Compound; Symmetry; Method; Remark; ω_max(Γ) [1/cm]; lab value
Rb5LaO4; Pmmn; r2SCAN; without LO-TO splitting; 498; -
Na2ZnGeS4; I-4; r2SCAN; without LO-TO splitting; 393; -
MgS; P3m1; r2SCAN; without LO-TO splitting; 422; MgS (Fm-3m): highest zone-centre phonon 240 cm⁻¹ (infrared spectroscopy)
NaBeBr3; C2/c; r2SCAN+rVV10; without LO-TO splitting; 550; -